First-principles data

We ran DFT (r2SCAN) on MnGe$_2$Se$_4$ [R$\bar{3}$m] and found that its net spin moment is 0.00 μB per atom. We ran r²SCAN+rVV10, at 300 K with vibrations on NaSn$_4$Se$_5$ [I4/m] and found that its phonon-corrected volume V at 300 K from the r2SCAN meta-GGA is 26.44 Å³ per atom. We ran phonons alone in PBEsol, with the spins held in order, at 300 K on tetragonal Al8Fe4Ce [I4/mmm, tetragonal] and found that its electronic mean free path ℓ (300 K, phonon scattering only) is 6.7 nm and its resistivity due to electron-phonon scattering at 300 K is 37.38 uOhm cm. We ran r²SCAN, with HSE06's ε∞ on SrGd$_2$O$_4$ [Pnma] and found that its highest Γ-point phonon frequency including LO–TO splitting is 612 cm^-1. We ran r²SCAN+U with independent particles and r²SCAN+U's gap, at long wavelengths on Rb2BaCr2O8 [R-3m] and found that its zero-frequency birefringence at the independent-particle level is 0.015 and its static refractive index in the independent-particle approximation is 2.03. When Si$_2$ON$_2$ [Cmc2$_1$] is calculated with optB86b-vdW, the ρ$_{calc}$ is 2.78 g cm⁻³ and the energy above the convex hull of competing phases is -12 meV per atom. Measurements on Si2ON2 (Cmc21) find a density of 2.81 g/cm³ (orthorhombic, theoretical (full) density). When Ta4Ru [I4/m] is calculated with DFT (r2SCAN), the G is 82 GPa and the E is 221 GPa. When Cu$_3$AsO$_4$ [I$\bar{4}$2m] is calculated with DFT (r2SCAN), the volume is 12.0 Å³ per atom. We ran PBE0 on KZrF5 [P21/c] (remark: without LO-TO splitting) and found that its highest Γ-point phonon frequency is 588 cm^-1. We ran DFT (r2SCAN) on Zr4Os2N [Fd-3m] and found that its mean interband contribution to Im ε between 800 and 2500 nm is 41.4, its mean absorption cross section per unit volume of a small sphere in water at wavelengths from 700 to 1350 nm is 3.7 μm² per μm³ and its mean absorption cross section per unit volume of a small sphere in water at wavelengths from 400 to 700 nm is 12.2 μm² per μm³. When half-Heusler ScAuSn [F-43m] is calculated with r²SCAN+rVV10, the theoretical E$_g$ is 0.22 eV. We ran HSEsol on cubic InAs [F$\bar{4}$3m] (remark: without LO-TO splitting) and found that its highest Γ-point phonon frequency is 220 cm^-1. In experiments on it, the highest zone-centre phonon is 216.3 cm⁻¹ (Raman line scan).